Simulation summary

NaAsS₂ (P2₁/c) | rVV10 | length of lattice vector a 5.744 Å | length of lattice vector b 11.468 Å | length of lattice vector c 5.643 Å | β 90.02 °
zircon-type thulium phosphate | optB86b-vdW | length of lattice vector a 6.821 Å | length of lattice vector c 5.978 Å [experiment: a = 6.83, c = 5.98 Å (xenotime, single crystal, single-crystal X-ray diffraction)]
Si (silicon) | r²SCAN+D4 | length of lattice vector a 5.429 Å [experiment: a = 5.429 Å (diamond, 298 K)]
strontium calcium tungsten oxide (Sr₂CaWO₆) (P2₁/c) | revPBE | length of lattice vector a 5.841 Å | length of lattice vector b 5.979 Å | length of lattice vector c 10.188 Å | β 125.20 ° [experiment: a = 5.77, b = 5.854 Å (powder X-ray diffraction, on the paper's own axes)]
MgB₄ (magnesium tetraboride) (Pnma) | revTPSS | length of lattice vector a 5.380 Å | length of lattice vector b 4.379 Å | length of lattice vector c 7.498 Å [experiment: a = 5.464, b = 4.428, c = 7.472 Å (diffraction, on the paper's own axes)]
barite-type lead sulfate | vdW-DF2 | length of lattice vector a 8.623 Å | length of lattice vector b 5.597 Å | length of lattice vector c 7.145 Å [experiment: a = 8.48 Å (synchrotron powder XRD, on the paper's own axes)]
BaV2O5(SeO3) (Pnma) | PBE0 | length of lattice vector a 14.186 Å | length of lattice vector b 5.346 Å | length of lattice vector c 9.135 Å [experiment: a = 13.929, b = 5.379, c = 8.985 Å (296 K, diffraction, on the paper's own axes)]
H4B2O4 (P21/c) | MS2 | length of lattice vector a 7.743 Å | length of lattice vector b 7.709 Å | length of lattice vector c 7.350 Å | β 118.63 °
α′-NaV₂O₅ | revPBE+D3 | length of lattice vector a 3.611 Å | length of lattice vector b 11.270 Å | length of lattice vector c 4.735 Å [experiment: a = 3.61, b = 11.311, c = 4.8 Å (295 K, diffraction, on the paper's own axes)]
Li₂In₂GeSe₆ (Cc) | r²SCAN+rVV10 | length of lattice vector a 12.762 Å | length of lattice vector b 7.449 Å | length of lattice vector c 12.694 Å | β 110.04 ° [experiment: a = 12.723, b = 7.453, c = 12.67 Å (single crystal, 296 K, single-crystal diffraction, on the paper's own axes)]
alpha-bismuth tantalate | r²SCANh | length of lattice vector a 5.643 Å | length of lattice vector b 11.778 Å | length of lattice vector c 4.972 Å [experiment: a = 5.638, b = 11.773, c = 4.961 Å (diffraction, on the paper's own axes)]
B33 HfPt (Cmcm) | SCAN | length of lattice vector a 3.380 Å | length of lattice vector b 10.201 Å | length of lattice vector c 4.216 Å